Calculated properties

SevenNet-l3i5 (machine-learned potential) gives L12 Pt₃Ag ((001) plane strained biaxially by +0.8%) a frequency of the lowest Γ-point optical mode (negative values denote imaginary frequencies) of 99.16 1/cm. DFT-LDA predicts that V₅Mo₂ (I4/mmm) (at a pressure of 5 GPa) has a theoretical VBM–CBM gap of 0.00 eV. DFT-LDA gives BiInSe₃ (R3m) (at a pressure of 3 GPa) a frequency of the lowest Γ-point optical mode (negative values denote imaginary frequencies) of 54.16 1/cm. r²SCAN gives MgLaNS (P4/mmm) (remark: doubtful) an average high-frequency dielectric constant of 6.947 and an orientationally averaged refractive index in the long-wavelength limit of 2.636. GGA-PBEsol predicts that Au₄Se₄IBr₃ (P1) (remark: doubtful) has an orientationally averaged effective hole mass (harmonic average) of 1.254 mₑ. GGA-PBEsol gives Ba₄Y₃LuO₁₀ (Cm) ((010) plane strained biaxially by -2%) a volume per atom of 17.6 Å³ per atom. rVV10 predicts that YZnAsS (R-3m) has a bulk modulus K of 64 GPa. TM predicts that BaFe₂Sb₂ (I4/mmm) (remark: not the ground state) has a ΔEf of -0.25 eV atom⁻¹. SevenNet-0 (machine-learned potential) predicts that Ga₅PAsSb₃ (R3m) has a frequency of the lowest Γ-point optical mode (negative values denote imaginary frequencies) of 28.67 1/cm. EAM (force field) predicts that Ti₂AgAl₃ (Cmmm) (remark: doubtful: it relaxed to a cell whose proportions differ from the given one's by over 8%) has a frequency of the lowest Γ-point optical mode (negative values denote imaginary frequencies) of 98.78 1/cm. r²SCAN0 gives MgV2O6 (C2/m) (remark: doubtful: this method may have relaxed the cell to another structure than the given one) a theoretical VBM–CBM gap of 5.17 eV. r²SCAN-L gives Rb₂HfF₆ (P3̄m1) a ΔEf of -3.59 eV atom⁻¹. r²SCAN predicts that Rh5Co (P4/mmm) (at 1.5 GPa) (remark: doubtful) has a net magnetization of 0.00 μB per atom. HSE predicts that A15 Nb₃Ge (uniaxial strain ∥ [110]: +1.5%) has a volume per atom of 16.9 Å³ per atom. Experiment gives unstrained Nb3Ge (Pm-3n) a volume of 17.25 Å³/atom (diffraction). HSEsol predicts that Hg4Se3S (Amm2) has a theoretical VBM–CBM gap of 0.00 eV. PET-OMAD-S (machine-learned potential) gives CsNa2YCl6 (R3) a frequency of the lowest Γ-point optical mode (negative values denote imaginary frequencies) of 59.66 1/cm. HSE predicts that Ga₂BN₂P (Imm2) (uniaxial strain ∥ [001]: -1%) has a theoretical Eg^dir of 2.431 eV. vdW-DF3-opt2 gives Ca₄SiGeO₈ (F222) an orientationally averaged effective hole mass (harmonic average) of 1.711 mₑ. HSE gives CrCo₂GaC (P4/mmm) an average DOS within approximately ±0.4 eV of the Fermi level of 0.379 states/eV per atom, a degree of spin polarisation around EF of -13.25 % and a highest spin moment of any atom of 2.462 Bohr magnetons. r²SCAN predicts that BaCaP₂As₂ (P1̄) has a volume per atom of 25.2 Å³ per atom. MS2 predicts that NaSrSb (F4̄3m) has a volume per atom of 36.8 Å³ per atom. MS-B86bl gives BaSrIn (F-43m) an average DOS within approximately ±0.2 eV of the Fermi level of 1.507 states/eV per atom and an average Fermi velocity of 1.873 10⁵ m/s. LAK predicts that NaCrTiS₄ (Cm) (at a pressure of 2.5 GPa) has a highest spin moment of any atom of 2.930 Bohr magnetons. rSCAN gives Ga₄PAsSb₂ (Pmm2) an average electron effective mass of 0.04 mₑ. r²SCAN+D3(BJ) predicts that Cu₂TiCl₆ (R3) (using the Cu₂SnCl₆ cell parameters) has an average nearest-neighbor distance of 2.237 Å and a ⟨dNN⟩ (Ti site, 6-fold coordination) of 2.372 Å. HSE predicts that Al₄NP₂As (Pmm2) (uniaxial strain ∥ [001]: +0.5%) has a theoretical VBM–CBM gap of 1.52 eV. DFT-LDA predicts that Sc2Se (I4/mmm) has a volume per atom of 18.1 Å³ per atom. GGA-PBEsol predicts that Pd₂Cl₅F₃ (Cm) has a maximum zone-centre phonon frequency ω_max of the modelled cell of 606.9 1/cm and a PdF₄–PdCl₄ mixing energy (I41md endmembers as reference) of -8.803 meV per atom. SOGGA predicts that Hf3TaO (Pm-3m) has a frequency of the lowest Γ-point optical mode (negative values denote imaginary frequencies) of 121.4 1/cm. r²SCAN gives Cd₃ZnSTe₃ (R3m) ((112̄0) in-plane biaxial strain of +3%, no out-of-plane cell relaxation) a strain energy of 17.41 meV per atom and a ⟨σ∥⟩ (tension positive) of 2.808 GPa. N12-SX gives SnS₂ (R3̄m) ((0001) plane strained biaxially by -1.6%) a theoretical Eg^dir of 2.576 eV. Measurements on unstrained SnS2 (CdI2 type (C6), P-3m1) find a smallest direct gap of 2.88 eV (direct transition, optical absorption). CHGNet 0.3.0 (machine-learned potential) predicts that FeTaF6 (Fm-3m) (-1% uniaxial strain along [001]) has a volume per atom of 17.0 Å³ per atom.